{"formula": "2H beta-GaSe", "case": "two-dimensional crystal, 4-layer", "xc": "PBE+D3(BJ)", "cleaving energy [J m⁻²]": 0.31}
{"formula": "Sn2S3Te", "sg": "Ima2", "case": "Bi substituting for Sn (next to 4 S and 2 Te), 12.5% Bi", "xc": "LAK", "DOS within ~0.4 eV of EF [states/eV per atom]": 0.162}
{"formula": "Ruddlesden–Popper KLaO₄Ti", "case": "(100) slab, 9.5 Å slab", "xc": "PBEsol", "ionisation energy [eV]": 4.51}
{"formula": "Zr4Nb2C3N3", "sg": "P-3m1", "xc": "PBEsol", "DOS within ~0.4 eV of EF [states/eV per atom]": 0.296}
{"formula": "AlTaTe₄", "sg": "No. 10", "xc": "LDA", "remark": "doubtful: it includes the strain energy of another functional's geometry", "ΔEf [eV per atom]": -0.27}
{"formula": "In3Ga2AsSb4", "sg": "R3m", "xc": "PET-OMAD-S (machine-learned potential)", "ΔEf [eV per atom]": -0.07}
{"formula": "Si₄TaTi", "sg": "No. 38", "case": "(010) slab, 3.5 Å slab", "xc": "r2SCAN", "avg. NN distance rNN [angstrom]": 2.443, "z_max − z_min of the slab's atomic positions [angstrom]": 3.497, "smallest interatomic separation [angstrom]": 2.331}
{"formula": "Fe2CoAu", "sg": "Pmmm", "xc": "EAM (force field)", "shear modulus (VRH average) [GPa]": 41.16, "modulus of elasticity (Hill average) [GPa]": 112.9, "Poisson's ratio (Voigt–Reuss–Hill average)": 0.372, "isotropic aggregate VP [km s⁻¹]": 4.117, "speed of sound (shear waves, polycrystal) [km s⁻¹]": 1.858, "Debye temperature (elastic) [K]": 266.7}
{"formula": "La₂LuO₆Y", "sg": "No. 6", "case": "N_{O} defect (next to 2 La, 2 Lu and 1 Y), 1 in every 24 substituted", "xc": "PBE", "a-axis length [angstrom]": 5.964, "length of lattice vector b [angstrom]": 3.793, "c lattice constant [angstrom]": 6.648, "mean dopant–neighbour distance over the 5 closest atoms [angstrom]": 2.630, "per-atom volume change ΔV/V0 [%]": 0.264}
{"formula": "CdO₃P", "case": "two-dimensional crystal", "xc": "HSE06", "computed electronic band gap [eV]": 3.25}
{"formula": "monoclinic HfO₂", "measured": "band gap = 5.7 eV (monoclinic)", "xc": "PBEsol", "computed largest spacing between adjacent energy levels near the Fermi level [eV]": 4.052, "computed HOMO-LUMO energy gap ΔEHL [eV]": 4.052}
{"formula": "N₃Nb₂Ta₄", "sg": "No. 12", "xc": "PBE", "density [g/cc]": 13.00, "avg. NN distance rNN [angstrom]": 2.158, "a-axis length [angstrom]": 5.299, "length of lattice vector b [angstrom]": 9.230, "c lattice constant [angstrom]": 4.970, "β (conventional cell) [deg]": 90.00}
{"formula": "CsKAgBiI5Br", "sg": "Imm2", "xc": "PET-OMAD-S (machine-learned potential)", "ΔEf [eV per atom]": -0.99}
{"formula": "Cd2ZnCuGe2O8", "sg": "Pm", "xc": "PBEsol", "remark": "doubtful: the cell and its end members may not have kept one structure", "excess enthalpy over a mechanical mixture of Pmc21 CdZnGeO₄ and Pmc21 CdCuGeO₄ [meV atom⁻¹]": 3.008}
{"formula": "hexagonal-diamond Ge", "sg": "P63/mmc", "case": "neutral Ge interstitial, 48-atom cell, from the pure elements", "xc": "vdW-DF-cx", "remark": "doubtful: it includes the strain energy of another functional's geometry", "defect formation energy [eV]": 3.33}
{"formula": "tetragonal CsHF2", "sg": "I4/mcm", "xc": "HSE06@PBE", "computed largest spacing between adjacent energy levels near the Fermi level [eV]": 8.596, "computed HOMO-LUMO energy gap ΔEHL [eV]": 8.596}
{"formula": "HfO₈Ti₃", "sg": "No. 3", "case": "neutral v_{Ti} defect (site 1 of 3), 24-atom simulation cell", "xc": "SCAN", "net μ_spin per cell [Bohr magnetons]": 4, "largest local spin magnetic moment μ_spin [Bohr magnetons]": 0.679}
{"formula": "PdPtTe2", "sg": "R3m", "case": "As substituting for Te (next to 3 Pt), 7.14% As", "xc": "rev-vdW-DF2", "DOS within ~0.4 eV of EF [states/eV per atom]": 0.491}
{"formula": "BiSb3Se2Te4", "sg": "Pm", "case": "sheet, 2 layers", "xc": "PBE+D3(BJ)", "computed direct band gap [eV]": 0.435}
{"formula": "Al₃In₂N₇Sc₂", "sg": "No. 160", "xc": "vdW-DF-cx", "remark": "doubtful: it includes the strain energy of another functional's geometry", "ΔEf [eV per atom]": -1.26}
{"formula": "CdZn2Se3", "sg": "P3m1", "xc": "r2SCAN", "computed largest spacing between adjacent energy levels near the Fermi level [eV]": 1.223, "computed HOMO-LUMO energy gap ΔEHL [eV]": 1.223}
{"formula": "Al₂LiNaO₄", "sg": "No. 12", "xc": "PBEsol", "remark": "doubtful", "directional harmonic mean hole mass ⟨1/mh*⟩⁻¹ [m_e]": 2.342}
{"formula": "N₂SnZn", "sg": "No. 160", "case": "neutral Zn_{Sn} defect, 28-atom simulation cell", "xc": "PBE", "computed HOMO-LUMO energy gap ΔEHL [eV]": 0.000, "computed largest spacing between adjacent energy levels near the Fermi level [eV]": 0.239}
{"formula": "CdO₃Zn₂", "sg": "No. 36", "case": "neutral Cdᵢ defect, 24-atom supercell, referenced to the pure elements", "xc": "r2SCAN+D4", "remark": "doubtful: it includes the strain energy of another functional's geometry", "defect formation energy [eV]": 3.21}
{"formula": "AlCTiW", "sg": "No. 164", "case": "neutral v_{W} defect, 32-atom simulation cell", "xc": "LDA", "average outward displacement of the defect's nearest neighbors [angstrom]": -0.088, "maximum atomic displacement in the host lattice [angstrom]": 0.091}
{"formula": "Mo₂S₃Se", "sg": "No. 156", "case": "P_{S} defect (site 1 of 3), x_P = 8.33%", "xc": "PBE+D3(BJ)", "a-axis length [angstrom]": 3.192, "c lattice constant [angstrom]": 11.99, "mean dopant–neighbour distance over the 3 closest atoms [angstrom]": 2.416, "per-atom volume change ΔV/V0 [%]": -1.181}
{"formula": "Al₂SSe", "sg": "No. 160", "case": "two-dimensional crystal, 2-layer", "xc": "r2SCAN+D4", "E_vac − E_CBM [eV]": 4.02}
{"formula": "Ni₅Pd₂", "sg": "No. 12", "case": "(100) slab, 4.0 Å slab", "xc": "LDA", "remark": "doubtful: it includes the strain energy of another functional's geometry", "surface energy γ [J m⁻²]": 2.86}
{"formula": "Ge₂Pt₆Si", "sg": "No. 174", "xc": "PET-OMAD-S (machine-learned potential)", "bulk elastic modulus [GPa]": 206}
{"formula": "B₂Ru", "sg": "No. 59", "measured": "band gap = 0 eV (orthorhombic layered, puckered boron honeycomb, metallic, no gap)", "xc": "BLYP", "computed electronic band gap [eV]": 0.00}
{"formula": "SSeTi", "sg": "No. 164", "case": "neutral v_{Se} defect, 24-atom simulation cell", "xc": "PBE+D3(BJ)", "remark": "doubtful", "DOS within ~0.4 eV of EF [states/eV per atom]": 0.427}
{"formula": "O₈Ta₃W", "sg": "No. 65", "case": "(010) slab, 7.1 Å slab", "xc": "PET-OMat-S (machine-learned potential)", "surface energy γ [J m⁻²]": 0.85}